PET-MAD-S 1.6 (machine-learned potential) gives HfV2Mo3 (Cmmm) a polycrystalline shear modulus in the Voigt-Reuss-Hill approximation of 56.86 GPa, a Hill Young's modulus EH of 152.9 GPa, a ν (Hill average) of 0.345, a polycrystalline P-wave velocity of 4.908 km s⁻¹, a S-wave velocity of the polycrystalline material of 2.389 km s⁻¹ and a Debye temperature from elastic constants of 318.6 K. MACE-MPA-0+D3(BJ) (machine-learned potential) predicts that CuAgAl2C2O2Cl8 (P1) has a mean atomic volume of 25.0 Å3/atom. r2SCAN0 gives LiCuSc2Se4 (I-42m) (+1.8% shear deformation between [100] and [001]) a computed band gap Eg of 3.50 eV. r2SCAN gives Cu2ZnGeTe4 (I-4) (-1% uniaxial strain along [100]) a lowest optical-branch frequency at the BZ center (negative for an imaginary mode) of 56.27 1/cm. LDA predicts that KLiS (P4/nmm) (remark: doubtful) has a hole effective mass (harmonic mean over directions) of 1.016 m_0. MACE-MPA-0 (machine-learned potential) predicts that ZrCr2SiC4 (P3m1) (same cell size and shape as TiCr2SiC4) (remark: without LO-TO splitting) has a top zone-centre optical mode of 641 1/cm. rev-vdW-DF2 gives In2MnMgF6 (Fm-3m) a computed band gap Eg of 2.21 eV. r2SCAN+SOC gives Hg3CdSeTe3 (Pmm2) a mean atomic volume of 33.6 Å3/atom. HISS predicts that HfTi2VN4 (P3m1) has a computed band gap Eg of 0.00 eV. PBEsol gives BaSiP2O8 (C2/m) (at 6 GPa) a mean atomic volume of 11.6 Å3/atom. rev-vdW-DF2 predicts that ZrS2 (R-3m) (remark: without LO-TO splitting) has a top zone-centre optical mode of 315 1/cm. In experiments on ZrS2 (1T trigonal, P-3m1), the highest zone-centre phonon is 334 cm⁻¹ (300 K, micro-Raman spectroscopy). LDA gives TiSSe (P63mc) a mean atomic volume of 19.1 Å3/atom. HSE12 predicts that Ga2AlNAs2 (Cm) (remark: doubtful) has a computed band gap Eg of 0.41 eV. LDA predicts that ZnHfN2 (I41/amd) has a computed direct gap Eg,dir of 1.736 eV. HSE06 gives Hf2VMo2 (R-3m) (under uniaxial strain of +1.2% in the [11-20] direction) a mean atomic volume of 17.4 Å3/atom. MACE-MPA-0 (machine-learned potential) gives InGa3AsBi3 (Amm2) (same cell size and shape as InAl3AsBi3) a lowest optical-branch frequency at the BZ center (negative for an imaginary mode) of 33.10 1/cm.